{"formula": "Cu1 H2 N1", "sg": "I-4", "case": "at 2 GPa", "xc": "PBEsol", "mean atomic volume [Å³/atom]": 9.4}
{"formula": "Cu1 In1 Sn1", "sg": "I4mm", "case": "at 2 GPa", "xc": "PBE", "mean atomic volume [Å³/atom]": 20.8}
{"formula": "CuInI4", "sg": "P2/m", "case": "at 1.5 GPa", "xc": "LDA", "mean atomic volume [Å³/atom]": 28.8}
{"formula": "Cu1 O4 Sn1 Zn2", "sg": "C2/m", "case": "+1.5% biaxial strain in the (001) plane", "xc": "PET-OMat-S (machine-learned potential)", "mean atomic volume [Å³/atom]": 13.6}
{"formula": "As1 Hg2 I1", "sg": "R3m", "case": "+1.6% biaxial strain in the (0001) plane", "xc": "PET-MAD-S 1.6 (machine-learned potential)", "mean atomic volume [Å³/atom]": 35.1}
{"formula": "Ca3 S1 Si1", "sg": "Imma", "xc": "PET-OMAD-S+D3(BJ) (machine-learned potential)", "mean atomic volume [Å³/atom]": 26.4}
{"formula": "Al1 Ga3 N4", "sg": "Cm", "case": "+2% biaxial strain in the (100) plane", "xc": "GFN1-xTB (tight binding)", "mean atomic volume [Å³/atom]": 13.2}
{"formula": "Ca1 O3 Os1", "sg": "I4/mcm", "xc": "SevenNet-l3i5 (machine-learned potential)", "mean atomic volume [Å³/atom]": 11.9}
{"formula": "S4 Sn1 W1", "sg": "P-6m2", "xc": "rev-vdW-DF2", "mean atomic volume [Å³/atom]": 20.1}
{"formula": "CuAu-ordered GaAlAs2", "sg": "P-4m2", "case": "-1% biaxial strain in the (001) plane", "xc": "LDA", "mean atomic volume [Å³/atom]": 22.0}
{"formula": "Al3 B1 N6 Sc2", "sg": "P3m1", "xc": "MACE-MPA-0 (machine-learned potential)", "mean atomic volume [Å³/atom]": 11.2}
{"formula": "Se1 Te1 Zn2", "sg": "P3m1", "xc": "Stillinger-Weber (force field)", "mean atomic volume [Å³/atom]": 25.6}
{"formula": "Cu3Au-type PdCu3", "xc": "LDA", "mean atomic volume [Å³/atom]": 11.7, "experiment": "volume = 12.56 Å³/atom (diffraction)"}
{"formula": "In1 Te1", "sg": "P63/mmc", "xc": "PBEsol+D3(BJ)", "mean atomic volume [Å³/atom]": 33.1, "experiment": "In1 Te1 (Fm-3m): volume = 29.22 Å³/atom (diffraction)"}
{"formula": "Hg1 Li1 Sn1", "sg": "P63/mmc", "xc": "PBE", "mean atomic volume [Å³/atom]": 23.3}
{"formula": "InGaAlSb3", "sg": "Imm2", "case": "-1% biaxial strain in the (100) plane", "xc": "PET-OMat-S (machine-learned potential)", "mean atomic volume [Å³/atom]": 31.7}